Within r2SCAN+rVV10, the (11-20) surface of Cd3GaSbTe3 [R3m] is found to have a surface energy of 0.38 J m⁻².
tetragonal Al₂Au₂Nd [P4/nmm] was studied in r2SCAN, where its mass density equals 9.75 g/cm³, its formation energy with respect to competing phases equals -58 meV atom⁻¹ and its N(E_F) equals 0.46 per eV per atom.
metanatrolite (Na2Al2Si3O10) [C2] was studied in G0W0 from r2SCAN, where its calculated E_g^dir (G0W0+SOC) equals 8.27 eV and its calculated G0W0+SOC direct–fundamental gap difference equals 0.00 eV.
Within r2SCAN+rVV10, tetragonal Sr₈As₅Cl [I4̄] is found to have an atomic volume of 29.8 Å3/atom.
KTaO3 [Pm-3m] was studied in an optimally tuned hybrid with spin-orbit coupling, where its calculated band gap equals 3.94 eV. Experimentally, KTaO3 (Pm-3m) has a band gap of 3.5 eV (powder, diffuse reflectance).
monoclinic Ti₂HfN₃ [C2/m] was studied in r2SCAN, where its formation energy equals -1.91 eV per atom.
Within r2SCAN, two-layer pseudowollastonite (CaSiO₃) [C2/c] is found to have a net magnetic moment μ of 0.00 μB per atom.
Within r2SCAN, cubic Hf₃YBN₃ [Pm3̄m] is found to have a bulk modulus B_0 of 224 GPa.
Within r2SCAN, NaCa2Si3O8(OH) [P-1] is found to have a bulk modulus B_0 of 93 GPa.
Within r2SCAN+rVV10, gurimite (V₂Ba₃O₈) is found to have a formation energy of -3.21 eV per atom.
Within the study of adsorption in the RPA (on RPBE's orbitals and structures), a (0001) slab of hexagonal close-packed Tc is found to have a RPA energy of atop CO relative to its most stable non-atop site of -0.09 eV.
Within r2SCAN+D4, orpiment (As₂S₃) [P2₁/c] is found to have a vacuum-level shift from one side of a freestanding layer to the other of 0.00 eV.